Calculated properties

Tin incorporated on the hafnium sublattice (site 2 of 3) in Hf3S8Ti (P2) (1 in every 6 substituted) was studied in DFT-r2SCAN, where its lattice parameter a equals 5.680 angstrom, its b equals 7.169 angstrom, its c-axis length equals 6.289 angstrom, its average bond length at the dopant site (6 nearest neighbors) equals 2.572 angstrom and its per-atom volume change ΔV/V0 equals 0.102 %. Within DFT (LDA), a neutral nitrogen-on-phosphorus antisite defect in AsIn4N2P (P3m1) (32-atom host supercell) is found to have a density of states N(E) averaged over approximately EF ± 0.4 eV of 0.120 states/eV per atom. a Co5Rh4(100) slab (I4/mmm) (d_slab = 7.7 Å) was studied in DFT-HSE06 (remark: doubtful), where its work function Φ equals 4.54 eV. Within DFT-PBEsol, a neutral hydrogen vacancy (6-fold site) in Cl2H3Rb5 (C2/m) (30-atom supercell, referenced to the pure elements) is found to have a defect formation enthalpy ΔHf of 0.90 eV. Experimentally, ScVO4 (I41/amd) has an optical gap of 3.49 eV (77 K, lowest band of the luminescence excitation spectrum). scheelite-type ScVO4 (I41/a) was studied in HISS, where its calculated energy band gap equals 4.85 eV. Ag8In (I4/mmm) was studied in HSEsol, where its density of states N(E) averaged over approximately EF ± 0.2 eV equals 0.232 states/eV per atom. A neutral palladium vacancy (next to 4 Mg, 6 Pd and 4 Sc) in MgPd3Sc2 (P4/mmm) (24-atom supercell, referenced to the pure elements) was studied in OFR2, where its defect formation enthalpy ΔHf equals 1.91 eV. Ga2IrVZr4 (I4/mmm) was studied in HSEsol, where its density of states N(E) averaged over approximately EF ± 0.4 eV equals 0.474 states/eV per atom. an Ag3MnSe4(100) slab (I-42m) (d_slab = 11.7 Å) was studied in DFT-r2SCAN, where its net spin moment equals 0.27 μB/atom. Within DFT-HSE06, a CdMgSSe(11-20) slab (P3m1) (d_slab = 10.4 Å) is found to have a mean nearest-neighbour (NN) spacing of 2.491 angstrom, a distance between the top and bottom atomic planes of the slab of 8.733 angstrom and a min. internuclear distance of 2.360 angstrom. Thallium incorporated on the indium sublattice in Ag3InMg4 (P4/mmm) (1 in every 4 substituted) was studied in DFT-HSE06, where its substitution energy equals 0.17 eV. Ag2CuIn (C2/m) was studied in DFT-HSE06, where its density of states N(E) averaged over approximately EF ± 0.4 eV equals 0.246 states/eV per atom. CaRu4Ge6 (I-42m) was studied in MACE-MPA-0 (machine-learned potential), where its formation energy per atom equals -0.33 eV per atom. N6Nb5Zr (P-6m2) was studied in r2SCAN+SOC, where its density of states N(E) averaged over approximately EF ± 0.4 eV equals 0.237 states/eV per atom. SrAuAs (P-6m2) was studied in WC, where its density of states N(E) averaged over approximately EF ± 0.2 eV equals 0.095 states/eV per atom. Within DFT-HSE06, GaAlBSb3 (Cm) is found to have a calculated energy band gap of 0.78 eV.